{"compound": "B₄N₂AsP", "space_group": "R3m", "method": "SevenNet-0 (machine-learned potential)", "remark": "doubtful: it relaxed to a cell whose proportions differ from the given one's by over 8%", "atomic volume [Å³/atom]": 9.0}
{"compound": "Sc₄AlN₅", "space_group": "C2/m", "method": "PBEsol", "atomic volume [Å³/atom]": 10.7}
{"compound": "GeSi2O6", "space_group": "C222", "method": "PBE", "atomic volume [Å³/atom]": 14.9}
{"compound": "ZrTi₃O₈", "space_group": "Cmmm", "method": "MACE-MPA-0+D3(BJ) (machine-learned potential)", "atomic volume [Å³/atom]": 11.1}
{"compound": "Zr3TiO8", "space_group": "C222", "method": "LDA+U", "atomic volume [Å³/atom]": 13.3}
{"compound": "KH₂P", "space_group": "P2₁/m", "method": "PBE", "atomic volume [Å³/atom]": 21.1}
{"compound": "RbScO2", "space_group": "R-3m", "observed": "RbScO2 (P63/mmc): volume 14.63 Å³/atom (diffraction)", "method": "LDA", "atomic volume [Å³/atom]": 13.8}
{"compound": "Zr₂GeSi₃N₈", "space_group": "Pm", "method": "MACE-MPA-0 (machine-learned potential)", "atomic volume [Å³/atom]": 12.5}
{"compound": "Si₄Ge₃C", "space_group": "P4̄3m", "method": "MACE-MPA-0 (machine-learned potential)", "atomic volume [Å³/atom]": 18.4}
{"compound": "Ca2HgSn", "space_group": "I4/mmm", "method": "PBE", "atomic volume [Å³/atom]": 28.5}
{"compound": "SnPbSi₄Ge₆", "space_group": "Cm", "method": "PET-OMat-S (machine-learned potential)", "atomic volume [Å³/atom]": 24.6}
{"compound": "ScInGaAlSe₆", "space_group": "R3", "method": "PET-OMAD-S (machine-learned potential)", "atomic volume [Å³/atom]": 22.6}
{"compound": "zinc-blende silver(I) bromide", "observed": "AgBr (Fm-3m): volume 24.04 Å³/atom (diffraction)", "method": "PET-MAD-S 1.6 (machine-learned potential)", "atomic volume [Å³/atom]": 30.5}
{"compound": "PbSiC₂", "space_group": "P4̄m2", "method": "PET-OMat-S (machine-learned potential)", "atomic volume [Å³/atom]": 14.1}
{"compound": "PtPdCo₂SiGe₃", "space_group": "Pm", "method": "PBE", "atomic volume [Å³/atom]": 14.6}
{"compound": "SnGeO4", "space_group": "Pnc2", "method": "PBEsol", "atomic volume [Å³/atom]": 10.6}
{"compound": "Mg₄AsBr₃Cl₂", "space_group": "P6̄2m", "method": "r²SCAN", "atomic volume [Å³/atom]": 26.4}
{"compound": "IrRu₃Rh₆Ni₂Al₁₂", "space_group": "Fmm2", "method": "r²SCAN", "atomic volume [Å³/atom]": 13.0}
{"compound": "Al₃Nb₃N₈", "space_group": "Pm", "method": "rev-vdW-DF2", "atomic volume [Å³/atom]": 13.5}
{"compound": "Al₄Ga₂As₃I₃", "space_group": "Cm", "method": "rVV10", "atomic volume [Å³/atom]": 29.3}
{"compound": "KNa₂SbS₄", "space_group": "I4̄2m", "method": "PBE", "atomic volume [Å³/atom]": 26.1}
{"compound": "Sc₂Nb₂AlGa₃Sb₄", "space_group": "Cm", "method": "MACE-MPA-0 (machine-learned potential)", "atomic volume [Å³/atom]": 20.0}
{"compound": "InGa₂AlO₆", "space_group": "P1", "method": "LDA", "atomic volume [Å³/atom]": 10.8}
{"compound": "In4GaAs2Sb3", "space_group": "R3m", "method": "MACE-MPA-0 (machine-learned potential)", "atomic volume [Å³/atom]": 32.3}